Simulation summary

PBE predicts that RbHg4As3 [P4/mmm] (on the lattice of CsHg4As3) has a density of states within about 0.2 eV of the Fermi energy of 0.399 states/eV per atom.

r2SCAN predicts that Pb2SiC [Pmm2] has a density of states within about 0.2 eV of the Fermi energy of 0.303 states/eV per atom and an average Fermi velocity of 8.643 10⁵ m/s.

GFN1-xTB (tight binding) gives TiSeS [P-3m1] (remark: doubtful: it relaxed to a cell whose proportions differ from the given one's by over 8%) a density of states within about 0.2 eV of the Fermi energy of 0.608 states/eV per atom.

rev-vdW-DF2 gives WTiS3Se [P3m1] (on the lattice of WSnS3Se) a density of states within about 0.2 eV of the Fermi energy of 0.379 states/eV per atom.

LDA predicts that MoHfN2 [P-3m1] (+1.6% biaxial strain in the (10-10) plane) (remark: doubtful: the k-mesh, or the interpolation on it, may be too coarse) has a density of states within about 0.2 eV of the Fermi energy of 0.281 states/eV per atom and an average Fermi velocity of 3.295 10⁵ m/s.

r2SCAN+rVV10 gives ReMoS2Se2 [P-6m2] (+1.5% biaxial strain in the (0001) plane) a density of states within about 0.2 eV of the Fermi energy of 0.591 states/eV per atom.

PBE gives TaGe [F-43m] a density of states within about 0.2 eV of the Fermi energy of 0.841 states/eV per atom and an average Fermi velocity of 3.756 10⁵ m/s.

MS2 gives PbSi2 [C2/m] a density of states within about 0.2 eV of the Fermi energy of 0.043 states/eV per atom.

r2SCAN gives VTiHfN3 [P3m1] (+1.6% biaxial strain in the (11-20) plane) (remark: doubtful) a density of states within about 0.2 eV of the Fermi energy of 0.499 states/eV per atom, an E_strain of 8.598 meV atom⁻¹ and an avg. in-plane stress (+ = tension) of 8.513 GPa.

PBEsol predicts that Ta [Im-3m] has a density of states within about 0.2 eV of the Fermi energy of 1.303 states/eV per atom, an average Fermi velocity of 6.131 10⁵ m/s, an isotropically averaged Drude plasma energy of 9.094 eV and a bulk resistivity × MFP, directional mean of 4.126 10⁻¹⁶ Ω m². When Ta (Im-3m) is measured, the plasma energy is 7.2 eV (295 K, Drude fit).

PBEsol gives ordered IrGe0.25Si0.75 [Pm] (on the lattice of Pt4GeSi3) a density of states within about 0.2 eV of the Fermi energy of 0.575 states/eV per atom.

LDA gives VWS3Se [P3m1] (+1% uniaxial strain along [11-20]) a density of states within about 0.2 eV of the Fermi energy of 0.367 states/eV per atom, a spin polarization ratio near the Fermi energy of -21.13 % and a maximum atom-resolved spin moment of 0.664 μ_B.

revTPSS predicts that MoSnSe2Te2 [P3m1] has a density of states within about 0.2 eV of the Fermi energy of 0.310 states/eV per atom.

LDA gives NiCoTiSi6 [P3m1] (at 5 GPa) a density of states within about 0.2 eV of the Fermi energy of 0.257 states/eV per atom.

LDA predicts that SnPb [P2/c] has a density of states within about 0.2 eV of the Fermi energy of 0.569 states/eV per atom and an average Fermi velocity of 9.716 10⁵ m/s.

PBE gives TaNb2B2 [P4/mbm] (+1.5% biaxial strain in the (001) plane) a density of states within about 0.2 eV of the Fermi energy of 0.294 states/eV per atom, an E_strain of 8.986 meV atom⁻¹ and an avg. in-plane stress (+ = tension) of 7.621 GPa.